First-principles data

At the VASP (PBEsol with hybrid band edges) level, WS2 containing 10^20.27 Nb atoms/cm³, grown at 1100 °C and anion richness 0.8 (0 = anion-poor, 1 = anion-rich) shows a log10 of the holes per cm³ of 19.41 and a supersaturation of -0.307 eV. According to HSE06, HgVO3 (P-1) has a calculated band gap of 2.74 eV. At the r2SCAN level, Sm2PaPO4 (R-3m) shows a volume of 16.2 Å³/atom. At the r2SCAN level, tetragonal Ni4MgP2 (P42/mnm) shows a volume of 12.0 Å³/atom. At the DFT code (PBEsol) level, Si: silicon with 1 P added and 3 Si removed, in charge state −1, structure 51b64d shows an energy from the start of -0.61 eV. According to r2SCAN, Ru: the Ru(0001) surface with 2 O and 1 H added, structure bc2d7a has an energy from the start of -0.38 eV. According to r2SCAN, pyrite-type nickel diarsenide has a volume of 15.8 Å³/atom. Measurements on it find a volume of 16.01 Å³/atom (diffraction). At the r2SCAN level, the (31-3) surface of monoclinic Zr2Hf (Cm) shows a surface energy of 1.92 J/m2. According to r2SCAN with spin-orbit coupling, As4XeKrO6 (P1) has a spin splitting at the valence edge in r2SCAN of 2 meV, a Rashba coefficient of the valence edge in r2SCAN of 0.03 eV Å, a spin splitting at the conduction edge in r2SCAN of 13 meV and a valley splitting of the valence edge in r2SCAN of 0.000 meV. According to r2SCAN, NaLuO2 (P63/mmc) has a net magnetic moment of 0.00 μB/atom. At the PBE level, the (211) surface of ThOs (Pm-3m) shows a surface energy of 1.01 J/m2. According to r2SCAN+rVV10, ZrTeI (Pmn21) has an exfoliation energy of 17.3 meV/Å². According to HSE06, orthorhombic CdBaO2 (Pnma) has a calculated least direct gap of 2.37 eV. According to r2SCAN, tetragonal W2USi2C (P4/mmm) (remark: the magnetic order is undecided) has a largest atomic moment of 1.98 μB, a magnetisation of 0.28 T, a size of the spin polarisation at Fermi level of 46 % and a lead of parallel spins over the best other order of 2 meV per magnetic atom. According to r2SCAN, GdPtGe (Pnma) has a volume of 19.8 Å³/atom. At the HSE (25% exact exchange in Si, 33% in Ge) defect energies with mass action level, Ge, doped with 10^20.37 cm⁻³ Ga, grown at 900 °C shows a log10 of the holes per cm³ of 20.37. According to an optimally tuned hybrid (PBE-based, with a spin-orbit correction), TlAlO2 (R32) has a calculated excess of the least direct gap over the band gap, by the optimally tuned hybrid of 0.31 eV. At the r2SCAN+rVV10 level, the (10-2) surface of Cs2NbVO6 (P21/m) (remark: perhaps lowered by a distortion) shows a surface energy of 0.34 J/m2. According to r2SCAN+rVV10, rhombohedral BaZrO3 (barium zirconium oxide) (R-3) has a density of 5.67 g/cm³, an energy above competing phases of 142 meV/atom and a cohesive energy of 6.87 eV/atom. Experimentally, BaZrO3 (cubic, Pm-3m) has a density of 6.26 g/cm³ (theoretical density). According to an optimally tuned hybrid with spin-orbit coupling, tetragonal Sc2Ba3O5Se (P4/mmm) has a calculated band gap of 4.16 eV. According to HSE06, tetragonal Ga10ScLu5O24 (I-4c2) has a calculated least direct gap of 5.25 eV. At the DFT code (r2SCAN) level, SnSe, doped with 10^19.6 cm⁻³ Na, grown at 340 °C with anion share 1 shows a log10 of the holes per cm³ of 19.71, an acceptor level of 0.00104 eV, a log10 of the compensating charge per cm³ of 12.55 and a supersaturation of -0.118 eV. According to r2SCAN, tetragonal CuTiGe2 (P4/nmm) has a density of 7.17 g/cm³, an energy above competing phases of 22 meV/atom, a cohesive energy of 4.42 eV/atom and a states at Fermi level of 0.49 per eV per atom. According to our DFT code (LDA, charged gate), the H/Si2Ge1/H slab with a sheet hole concentration of 20×10¹² cm⁻² has a Stark shift of the gap of -84 meV.